Q: What does DFT (PBEsol) give for RbInSbH (P3m1, No. 156)?
A: The minimum optical phonon frequency ω_min at the Γ point (imaginary modes negative) is 64.44 cm-1.

Task: estimate the r2SCAN+rVV10 result for PdGe₂ (Pnnm, No. 58).
Answer: average DOS within approximately ±0.2 eV of the Fermi level 0.328 states/eV per atom

Task: estimate the OFR2 result for CoNiAl2 (P4/mmm).
Answer: average DOS within approximately ±0.2 eV of the Fermi level 0.327 states/eV per atom, mean carrier speed at the Fermi energy 6.186 10⁵ m/s, spin polarisation near the Fermi level 18.99 % and largest atomic spin magnetic moment 0.787 Bohr magnetons

Q: What does DFT (PBEsol) give for InAl₃Sb₂As₂ (Cm, No. 8) ((010) in-plane biaxial strain of +0.8%)?
A: The computed energy gap is 0.00 eV.

Task: estimate the hybrid DFT (HSE06) result for SrCaMgPAs (Cmc2₁, No. 36) (at p = 1 GPa).
Answer: computed minimum direct energy gap 1.980 eV

Q: What does r2SCAN+D3(BJ) give for MgCu₂HfTe₄ (I4̄2m, No. 121) (remark: without LO-TO splitting)?
A: The highest Γ-point phonon frequency is 254 cm-1.

Task: estimate the DFT (PBEsol) result for ScPtNi2 (P4/mmm) (at 10 GPa) (remark: without LO-TO splitting).
Answer: highest Γ-point phonon frequency 299 cm-1

Task: estimate the PET-MAD-S 1.6 (machine-learned potential) result for Co₂SbAsSe₂ (P2₁, No. 4).
Answer: average volume per atom 16.9 Å³ per atom

Q: What does CHGNet 0.3.0 (machine-learned potential) give for Cs₂MoOBr₅ (I4mm, No. 107) ((001) in-plane biaxial strain of -3%)?
A: The energy relative to the unstrained structure is 2.173 meV per atom and the direction-averaged in-plane stress σ_ip (positive for tension) is -0.327 GPa.

Q: What does DFT (r2SCAN) give for Y₃NiAg₂ (P4/mmm, No. 123)?
A: The minimum optical phonon frequency ω_min at the Γ point (imaginary modes negative) is 54.94 cm-1.

Q: What does DFT (PBEsol) give for IrAlCu₂ (P4mm, No. 99)?
A: The minimum optical phonon frequency ω_min at the Γ point (imaginary modes negative) is 134.1 cm-1, the phonon-induced electrical resistivity parallel to the basal plane at room temperature is 7.156 μΩ·cm, the phonon contribution to the c-axis resistivity at room temperature is 18.70 μΩ·cm, the λ_ep is 0.201 and the electron mean free path at room temperature is 15.42 nm.

Task: estimate the DFT (PBEsol) result for Li₃Cl₂At (Imm2, No. 44) ((001) in-plane biaxial strain of +1.2%).
Answer: static dielectric constant κ 5.8

Q: What does PBEsol+DMFT give for L12 VPd₃ (+0.75% strain applied along the [111] axis) (remark: not the ground state)?
A: The maximum PM-phase persistent d-shell moment is 1.737 Bohr magnetons, the largest instantaneous d-shell magnetic moment is 2.447 Bohr magnetons and the effective mass enhancement is 2.591.

Task: estimate the DFT (PBEsol) result for Cs2MnI5Br (I4mm).
Answer: total magnetic moment per atom 0.34 μ_B/atom

Q: What does DFT (PBEsol) give for CdZn₄Se₅ (I4̄m2, No. 119)?
A: The computed minimum direct energy gap is 0.992 eV.
Experiment gives Cd0.2Zn0.8Se (alloy, zincblende, F-43m) a band gap of 2.37 eV (film, 300 K, spectroscopic ellipsometry).

Task: estimate the DFT-LDA result for Sc₆Co₃In₂Ga (Cmmm, No. 65).
Answer: total magnetic moment per atom 0.14 μ_B/atom

Task: estimate the DFT (r2SCAN) result for Pt8Ag (I4/mmm).
Answer: average volume per atom 15.4 Å³ per atom

Task: estimate the mBEEF result for Ca2ZnY (P4mm).
Answer: average volume per atom 32.1 Å³ per atom

Q: What does MS2 give for NaAlS₂ (R3m, No. 160) (remark: doubtful: it includes the strain energy of another functional's geometry)?
A: The enthalpy of formation is -1.31 eV atom⁻¹.

Task: estimate the DFT (PBEsol) result for CsGaCdBr₆ (P312, No. 149).
Answer: electron effective mass m* 0.61 m_0

Q: What does optB88-vdW give for MoW₅Ru₂C₂N₂ (C2, No. 5) (remark: doubtful: it includes the strain energy of another functional's geometry)?
A: The mixing enthalpy with respect to Imm2 Mo₃RuCN and Imm2 W₃RuCN is 3.556 meV per atom.

Task: estimate the SOGGA result for Sc2ZnAg (Fm-3m).
Answer: average volume per atom 18.7 Å³ per atom

Q: What does DFT (PBEsol) give for Ga₂SiS (I4̄2d, No. 122)?
A: The arithmetic mean of the Voigt and Reuss shear moduli is 35.57 GPa, the polycrystalline Young's modulus (Hill) is 91.03 GPa, the c11 is 98.93 GPa, the c12 is 56.47 GPa and the c13 is 51.22 GPa.

Task: estimate the optB88-vdW result for SnSSe (P3̄m1, No. 164) (remark: doubtful: it includes the strain energy of another functional's geometry).
Answer: enthalpy of formation -0.33 eV atom⁻¹

Q: What does HSE06+BSE give for BaLuO₆Br (P312, No. 149) (at p = 9 GPa) (remark: doubtful)?
A: The binding energy of the lowest Q = 0 exciton is 1.094 eV.

Task: estimate the PET-OMat-S (machine-learned potential) result for LaRuNAs (P4/nmm, No. 129).
Answer: arithmetic mean of the Voigt and Reuss shear moduli 64.08 GPa, polycrystalline Young's modulus (Hill) 166.6 GPa, c11 189.1 GPa, c12 89.19 GPa, c13 115.7 GPa and c33 256.8 GPa

Q: What does Stillinger-Weber (force field) give for Zn₆SSeTe₄ (P3m1, No. 156)?
A: The B_0 is 75 GPa.

Task: estimate the DFT (r2SCAN) result for LiLaTe2 (P3m1).
Answer: electron effective mass m* 0.88 m_0

Q: What does DFT (r2SCAN) give for YNbO₄ (P2/c, No. 13)?
A: The average volume per atom is 12.2 Å³ per atom.
In the lab, YNbO4 (C2/c) shows a volume of 12.36 Å³/atom (diffraction).

Task: estimate the hybrid DFT (HSE06) result for NaInSnF6 (P312).
Answer: average volume per atom 19.0 Å³ per atom

Task: estimate the WC result for GaSb₂BP₄ (Pm, No. 6).
Answer: electron effective mass m* 0.32 m_0

Task: estimate the r2SCAN+D3(BJ)-ATM result for In₆N₃PAs₂ (P31m, No. 157) (at p = 4 GPa).
Answer: average DOS within approximately ±0.4 eV of the Fermi level 0.121 states/eV per atom